{"formula": "NiAgIn4", "sg": "P4/mmm", "case": "at 3 GPa", "xc": "BLYP", "average DOS within approximately ±0.2 eV of the Fermi level [states/eV per atom]": 0.432}
{"formula": "BaCoNiAs2", "sg": "I-4m2", "case": "on the lattice of BaCoNiP2", "xc": "LAK", "average DOS within approximately ±0.2 eV of the Fermi level [states/eV per atom]": 0.543, "spin polarization near EF [%]": 11.93, "highest spin magnetic moment among all atomic sites [Bohr magnetons]": 1.357}
{"formula": "B4PAsSb2", "sg": "R3m", "xc": "PBEsol", "aggregate shear-wave velocity VS [km/s]": 4.408, "elastic Debye temperature θD [K]": 583.7}
{"formula": "BaZnIn3", "sg": "I-4m2", "xc": "LDA", "average DOS within approximately ±0.2 eV of the Fermi level [states/eV per atom]": 0.325}
{"formula": "ZnIn2SnO6", "sg": "R3", "xc": "PBEsol", "remark": "doubtful", "mean high-frequency relative permittivity": 5.009, "zero-frequency electronic refractive index (directional average)": 2.238}
{"formula": "L12 Al3Y", "xc": "rev-vdW-DF2", "lowest optical-branch frequency at the BZ center (negative for an imaginary mode) [cm⁻¹]": 170.9}
{"formula": "Sr2Ru4Si2AsP", "sg": "Amm2", "xc": "HSE06", "E_f [eV/atom]": -0.89}
{"formula": "BeZnGe2Sb4", "sg": "I-4", "xc": "SevenNet-l3i5 (machine-learned potential)", "elastic constant C44 [GPa]": 17.28, "VRH Poisson's ratio": 0.342, "aggregate compressional wave velocity VP [km/s]": 3.250, "aggregate shear-wave velocity VS [km/s]": 1.592, "elastic Debye temperature θD [K]": 177.4}
{"formula": "MgCdSSe", "sg": "P3m1", "xc": "DD-PBE0", "theoretical Eg^dir [eV]": 2.573}
{"formula": "HfBe2", "sg": "P6/mmm", "xc": "LDA (VWN)", "average DOS within approximately ±0.2 eV of the Fermi level [states/eV per atom]": 0.558, "Fermi-surface average of vF [10⁵ m/s]": 4.760}
{"formula": "Fr2CuAgO4", "sg": "Amm2", "xc": "PBEsol+U", "remark": "doubtful", "hole eff. mass (directional harmonic avg.) [mₑ]": 2.800}
{"formula": "TaPt2SSe5", "sg": "P3m1", "case": "at 3 GPa", "xc": "r²SCAN", "average DOS within approximately ±0.2 eV of the Fermi level [states/eV per atom]": 0.281}
{"formula": "indium(III) nitride", "case": "-1.5% uniaxial strain along [1-100]", "xc": "PET-OMat-S (machine-learned potential)", "atomic volume [Å^3/atom]": 16.0, "measured": "unstrained InN (P63mc): volume = 15.39 Å³/atom (diffraction)"}
{"formula": "HfZrInAl", "sg": "P4mm", "xc": "MS2", "atomic volume [Å^3/atom]": 19.9}
{"formula": "Rb2SeBr4", "sg": "I4/mmm", "xc": "r²SCAN", "me* [mₑ]": 0.70}
{"formula": "Li2Be2PSb", "sg": "P4mm", "case": "on the lattice of Li2Be2PAs", "xc": "HSEsol", "theoretical Eg^dir [eV]": 1.460}
{"formula": "Pb4S2SeTe", "sg": "C2/m", "xc": "PBEsol", "remark": "doubtful", "hole eff. mass (directional harmonic avg.) [mₑ]": 0.105}
{"formula": "Ag2HgSnSe2S2", "sg": "C2", "xc": "PBEsol", "atomic volume [Å^3/atom]": 25.5}
{"formula": "AuGaTe2", "sg": "P1", "xc": "rVV10", "remark": "without LO-TO splitting", "maximum zone-center phonon frequency (no LO-TO splitting) [cm⁻¹]": 200}
{"formula": "Ti2GeN", "sg": "P63/mmc", "xc": "optB88-vdW", "E_f [eV/atom]": -1.30}
{"formula": "Pd2CoAu", "sg": "P4/mmm", "xc": "HSE06", "average DOS within approximately ±0.2 eV of the Fermi level [states/eV per atom]": 0.487, "spin polarization near EF [%]": -54.65, "shear modulus (VRH average) [GPa]": 21.48, "polycrystalline Young's modulus (Hill) [GPa]": 61.09, "elastic constant C11 [GPa]": 148.8, "elastic constant C12 [GPa]": 117.0}
{"formula": "Zr2N", "sg": "I41/amd", "xc": "HSE06", "lowest optical-branch frequency at the BZ center (negative for an imaginary mode) [cm⁻¹]": 165.0}
{"formula": "magnesium indium telluride", "sg": "P-42m", "xc": "PBEsol", "remark": "doubtful", "mean high-frequency relative permittivity": 9.461, "orientation-averaged phonon thermal conductivity at room temperature [W/(m K)]": 2.690, "phonon thermal conductivity κph in the plane normal to c at room temperature [W/(m K)]": 3.109, "lattice thermal conductivity parallel to c (300 K) [W/(m K)]": 1.852, "Tr(κL)/3 at room temperature with zero isotopic mass variance [W/(m K)]": 2.723, "zero-frequency electronic refractive index (directional average)": 3.076}
{"formula": "SrCdO2", "sg": "P4/mmm", "xc": "WC", "atomic volume [Å^3/atom]": 15.4}
{"formula": "Ca2CuO2I", "sg": "R-3m", "xc": "LDA+U", "me* [mₑ]": 1.01}
{"formula": "sodium hexafluoroarsenate", "sg": "R-3", "xc": "PBEsol", "calculated density [g/cc]": 2.953, "nearest-neighbor distance averaged over all atoms [Å]": 1.841, "unit-cell parameter a [Å]": 5.382, "c-axis length [Å]": 14.25, "average distance from the Na site to its 6 nearest neighbors [Å]": 2.330, "measured": "a = 5.336, c = 13.979 Å (powder XRD)"}
{"formula": "IrGe2", "sg": "Pnnm", "xc": "PBEsol", "E_f [eV/atom]": -0.26}
{"formula": "Ga4B3As7", "sg": "R3m", "xc": "r²SCAN+D3(BJ)-ATM", "atomic volume [Å^3/atom]": 18.6}
{"formula": "Nb2VMn3Al6", "sg": "Imm2", "xc": "MACE-MPA-0 (machine-learned potential)", "shear modulus (VRH average) [GPa]": 43.20, "polycrystalline Young's modulus (Hill) [GPa]": 117.9, "maximum phonon frequency at Γ (simulation cell) [cm⁻¹]": 404.1, "ΔE_mix vs. F-43m VMnAl2 and F-43m NbMnAl2 [meV atom⁻¹]": -8.436, "VRH Poisson's ratio": 0.364, "aggregate compressional wave velocity VP [km/s]": 5.977}
{"formula": "CdRuPdIn", "sg": "F-43m", "xc": "HISS+SOC", "average DOS within approximately ±0.2 eV of the Fermi level [states/eV per atom]": 0.313, "Fermi-surface average of vF [10⁵ m/s]": 7.150}
{"formula": "BaMgSe2", "sg": "Cmcm", "xc": "r²SCAN", "calculated density [g/cc]": 4.455, "nearest-neighbor distance averaged over all atoms [Å]": 2.740, "unit-cell parameter a [Å]": 4.318, "cell length b [Å]": 14.71, "c-axis length [Å]": 7.501, "average distance from the Se site to its 2 nearest neighbors [Å]": 2.552}
{"formula": "Al2In2N2PAs", "sg": "Pmm2", "case": "+2% biaxial strain in the (100) plane", "xc": "MACE-MPA-0 (machine-learned potential)", "remark": "doubtful: it relaxed to a cell whose proportions differ from the given one's by over 8%; without LO-TO splitting", "maximum zone-center phonon frequency (no LO-TO splitting) [cm⁻¹]": 584}